Ag$_2$HgSnS$_2$TeSe [Cm, monoclinic] | optB88-vdW | volume 29 Å³ per atom
Sr$_2$NbO$_4$ [I4/mmm, tetragonal] | SCAN+rVV10 | volume 14 Å³ per atom
MgCd$_2$ZnO$_4$ [Pm, monoclinic] | DFT-HSE06 | volume 14 Å³ per atom
In$_4$NP$_2$As [Amm2, orthorhombic] | GFN1-xTB (tight binding) | volume 24 Å³ per atom
Sn$_3$Ge$_3$S$_2$Se$_2$Te$_2$ [Cm, monoclinic] | DFT-r2SCAN (remark: doubtful: it relaxed to a cell whose proportions differ from the given one's by over 8%) | volume 27 Å³ per atom
SiS$_2$ (silicon disulfide) [Pnnm, orthorhombic] | DFT (LDA) | volume 16 Å³ per atom; vs measured: SiS2 (I-42d): volume 21.34 Å³/atom (diffraction)
AgIn$_2$SnBi [P3m1, trigonal] | DFT-PBEsol | volume 27 Å³ per atom
CdPbF$_6$ [R$\bar{3}$, rhombohedral] | DFT (LDA) | volume 13 Å³ per atom
Ti$_3$Ir$_2$PdGaAl$_2$ [Amm2, orthorhombic] | DFT-HSE06 | volume 15 Å³ per atom
Ba$_2$In$_2$O$_5$ (barium indate) [I$\bar{4}$2m, tetragonal] | SevenNet-l3i5 (machine-learned potential) | volume 18 Å³ per atom; vs measured: Ba2In2O5 (Ima2): volume 16.97 Å³/atom (diffraction)
TiS$_2$ (titanium(IV) sulfide) [Pa$\bar{3}$, cubic] | DFT-PBEsol | volume 17 Å³ per atom; vs measured: TiS2 (C2/m): volume 39.12 Å³/atom (diffraction)
Cu2ZnSnS2Se2 [C2] | HISS | volume 21 Å³ per atom
BaAuSn [P6$_3$/mmc, hexagonal], -0.75% equibiaxial strain in (11$\bar{2}$0) | DFT-r2SCAN | volume 32 Å³ per atom
CuInSnTe3Se [P1] | DFT-r2SCAN | volume 32 Å³ per atom
ordered ScTe$_{0.5}$S$_{0.5}$ [P6$_3$/mmc, hexagonal], -1.2% equibiaxial strain in (0001) | MACE-MPA-0 (machine-learned potential) | volume 21 Å³ per atom
CaAg$_2$S$_2$ [P$\bar{3}$m1, trigonal] | SevenNet-l3i5 (machine-learned potential) | volume 21 Å³ per atom